Compound & Space group & Case & Method & Remark & Result & experiment \\
\hline
K2TeBr6 & P21/c & - & HSE06 & - & calculated widest gap near the Fermi level 3.065 eV; calculated gap between filled and empty levels 3.065 eV & optical gap 2.17 eV (optical) \\
Ba2OsInO6 (barium osmium indium oxide) & Fm-3m & rubidium dopant on a barium site, 1 in 6 & GAM & not the ground state & calculated widest gap near the Fermi level 0.458 eV; calculated gap between filled and empty levels 0.000 eV & - \\
monoclinic LiBaPO4 & - & arsenic dopant on a phosphorus site, 1 in 6 & HSE06 & - & calculated widest gap near the Fermi level 6.194 eV; calculated gap between filled and empty levels 6.194 eV & - \\
cinnabar CdTe & P3121 & ruthenium dopant on a cadmium site, 1 in 12 & HSE06 & - & calculated widest gap near the Fermi level 0.585 eV; calculated gap between filled and empty levels 0.585 eV; net spin moment of the cell 2 μB; largest spin moment on one atom 1.641 μB & undoped CdTe (zinc blende, F-43m): band gap 1.5 eV \\
chalcopyrite AgGaS2 & I-42d & palladium dopant on a silver site, 12.5% Pd & DD-RSH-CAM & - & calculated widest gap near the Fermi level 2.650 eV; calculated gap between filled and empty levels 2.650 eV; net spin moment of the cell 1 μB; largest spin moment on one atom 0.744 μB & undoped AgGaS2 (I-42d): band gap 2.6 eV \\
Nb2S9 & P-1 & Te substituting for S (site 5 of 9), 5.56% Te & rVV10 & - & calculated widest gap near the Fermi level 0.682 eV; calculated gap between filled and empty levels 0.682 eV & - \\
La2Cd2PSbO2 & P4mm & tin dopant on an antimony site, 1 in 4 & r²SCAN+D3(BJ)-ATM & doubtful & calculated widest gap near the Fermi level 0.730 eV & - \\
Al4NP2As & Pmm2 & neutral P vacancy (site 2 of 2), 32-atom cell & DD-r²SCANH & - & calculated widest gap near the Fermi level 0.861 eV; calculated gap between filled and empty levels 0.861 eV; net spin moment of the cell 1 μB; largest spin moment on one atom 0.041 μB & - \\
CdHg5S6 (cadmium mercury sulfide) & P1 & silver dopant on a cadmium site, 1 in 4 & DD-PBE0 & - & calculated widest gap near the Fermi level 1.103 eV; net spin moment of the cell 1 μB; largest spin moment on one atom 0.203 μB & - \\
Ga2Al6As5Sb3 & Cm & - & r²SCANh & - & calculated widest gap near the Fermi level 0.936 eV; calculated gap between filled and empty levels 0.936 eV & - \\
ZrTaN3 (zirconium tantalum nitride) & Pnma & germanium dopant on a tantalum site, 1 in 8 & PBEsol0 & - & calculated widest gap near the Fermi level 1.044 eV; calculated gap between filled and empty levels 1.044 eV; net spin moment of the cell 1 μB; largest spin moment on one atom 0.638 μB & - \\
RbLiZnSe2 (rubidium lithium zinc selenide) & I-4m2 & arsenic dopant on a selenium site, 1 in 18 & CAM-B3LYP & - & calculated widest gap near the Fermi level 4.157 eV; calculated gap between filled and empty levels 4.157 eV; net spin moment of the cell 1 μB; largest spin moment on one atom 0.446 μB & - \\